## Ru5TaSi4 [P4/mmm], (110)-oriented surface, 4.1 Å thick layer
vdW-DF-C09 results
work function: 4.69 eV

## TiAg2Al9 [P4/mmm]
r2SCAN+rVV10 results
density of states within about 0.4 eV of the Fermi level: 0.395 states/eV per atom

## CuNiTe [P4/nmm], (001)-oriented surface, 11.5 Å thick layer
SCAN+rVV10 results
density of states within about 0.2 eV of the Fermi level: 0.597 states/eV per atom

## MnGa4 [R-3m], Cu substituting for Mn, 1 in 6
PBEsol+DMFT results
largest lasting moment of a d shell in the paramagnet: 0.869 μB
largest instantaneous moment of a d shell: 2.073 μB

## Ni4Mo [I4/m]
hybrid DFT (HSE06) results
volume: 11.2 Å³/atom
expt.: volume 11.66 Å³/atom (diffraction)

## V2NiSe6 [C2/m], Sn_V defect, 1 of 6 replaced
HSE06+D3(BJ) results
substitution energy: 3.04 eV

## magnesium silver antimonide (MgAgSb) [I-4c2], Te_Sb defect, 1 of 8 replaced
HISS results
density of states within about 0.4 eV of the Fermi level: 0.132 states/eV per atom

## NiFeZrSi2 [I-4m2]
r2SCAN+SOC results
density of states within about 0.4 eV of the Fermi level: 0.534 states/eV per atom